DFT results

HfLi₂N₂ (#164) was studied in optB86b-vdW, where its density ρ equals 7.39 g/cm^3 and its E_hull (compound itself excluded from the hull) equals -165 meV/atom.
Within r2SCAN, CsSeCN (caesium selenocyanate) (#129) is found to have a high-frequency dielectric constant of 2.88.
Ba(OH)Cl (barium chloride hydroxide) (#186) was studied in r2SCAN, where its high-frequency dielectric constant equals 2.68.
C15 Ni₂La (#227) was studied in r²SCAN+rVV10, where its density ρ equals 8.85 g/cm^3, its E_hull (compound itself excluded from the hull) equals 12 meV/atom, its atomization energy per atom equals 4.94 eV atom⁻¹ and its density of states at the Fermi level equals 0.50 per eV per atom.
ordered Rb₀.₅Na₀.₅BeF₃ (#1) was studied in r²SCAN+rVV10, where its volume equals 14 Å³/atom.
Within r2SCAN, Ca₃SbN (#194) is found to have a minimum eigenvalue of the hole effective-mass tensor of 0.31 m_0, a maximum eigenvalue of the hole effective-mass tensor of 0.36 m_0, a hole DOS mass of 0.39 m_0, an energy separation to the next band at the valence band maximum of 0.04 eV, a closest approach in energy of the top valence band to the next lower band around the VBM of 0.00 eV and a magnitude of the exchange splitting of the valence band edge of 0.00 eV.
Within r²SCAN+rVV10, GaZnTh (#71) is found to have a largest atom-resolved magnetic moment of 0.08 μB, a spontaneous magnetization of 0.05 T and an absolute spin polarisation at the Fermi level of 12 %.
Ba2GaGeN (P21/m) was studied in HSE06, where its volume equals 27 Å³/atom. In the lab, it shows a volume of 26.90 Å³/atom (diffraction).
Within r2SCAN, LaYTc4Si4 (P4/mmm) is found to have an E_f of -0.6 eV atom⁻¹.
Within HSE06, Si2SBr2 (Cmcm) is found to have a computed energy band gap of 1.5 eV.
TaO2I (Cmcm) was studied in r²SCAN+rVV10, where its ε(0) equals 60.
rock-salt baria (#225) was studied in r2SCAN, where its average energy of the polar LO modes equals 50 meV.
Within HSE06, Be₂Rb₂Si₂O₇ (#34) is found to have a computed energy band gap of 6.2 eV.
SnPtYb (#189) was studied in linear response in PBEsol, where its electron-phonon coupling strength equals 0.24.
Sn₃Ca (#221) (compare: mixture) was studied in LDA against the same mixture, where its formation energy with respect to competing phases (LDA) equals -75 meV/atom.
Within HSE06, W₈Sn₃Se₁₉ (#143) is found to have a computed lowest direct bandgap of 1.73 eV.